{"formula": "Zr4CN", "sg": "Cmmm", "xc": "OFR2", "cell volume per atom [A^3/atom]": 16.4}
{"formula": "InGaSe3", "sg": "P21/m", "xc": "DFT-LDA", "cell volume per atom [A^3/atom]": 26.3}
{"formula": "CaAg2Ge2", "sg": "I4/mmm", "expt.": "volume = 20.49 Å³/atom (diffraction)", "xc": "SevenNet-l3i5 (machine-learned potential)", "cell volume per atom [A^3/atom]": 21.0}
{"formula": "ScGaAl2N4", "sg": "P3m1", "case": "-0.5% uniaxial strain along [0001]", "xc": "DFT (PBEsol)", "cell volume per atom [A^3/atom]": 11.6}
{"formula": "Ir4P4TeSe3", "sg": "R3", "xc": "DFT (PBEsol)", "cell volume per atom [A^3/atom]": 16.7}
{"formula": "SrMg2PtPb", "sg": "Fmm2", "xc": "r2SCAN meta-GGA", "cell volume per atom [A^3/atom]": 25.2}
{"formula": "Ti4AuSiN2", "sg": "P-6m2", "xc": "mBEEF", "cell volume per atom [A^3/atom]": 12.6}
{"formula": "WMo5", "sg": "Cmmm", "xc": "SevenNet-l3i5 (machine-learned potential)", "cell volume per atom [A^3/atom]": 16.0}
{"formula": "SrVZnF6", "sg": "P312", "xc": "HSE06 hybrid DFT", "cell volume per atom [A^3/atom]": 14.7}
{"formula": "InAlSb2", "sg": "P-4m2", "case": "at 2 GPa", "xc": "LAK", "cell volume per atom [A^3/atom]": 32.6}
{"formula": "YAsO2S", "sg": "P3m1", "xc": "MACE-MPA-0+D3(BJ) (machine-learned potential)", "cell volume per atom [A^3/atom]": 15.2}
{"formula": "VW3", "sg": "Immm", "xc": "r2SCAN meta-GGA", "cell volume per atom [A^3/atom]": 15.2}
{"formula": "Mg2Pb2SnS5", "sg": "R3m", "case": "+2.4% uniaxial strain along [0001]", "xc": "DFT (PBEsol)", "cell volume per atom [A^3/atom]": 22.2}
{"formula": "BiAsO4", "sg": "Pbcn", "expt.": "BiAsO4 (P21/c): volume = 13.35 Å³/atom (diffraction)", "xc": "HISS", "cell volume per atom [A^3/atom]": 12.9}
{"formula": "In2N", "sg": "P63mc", "xc": "mBEEF", "cell volume per atom [A^3/atom]": 17.2}
{"formula": "LuZnSn2", "sg": "P4/nmm", "xc": "DFT (PBEsol)", "cell volume per atom [A^3/atom]": 21.6}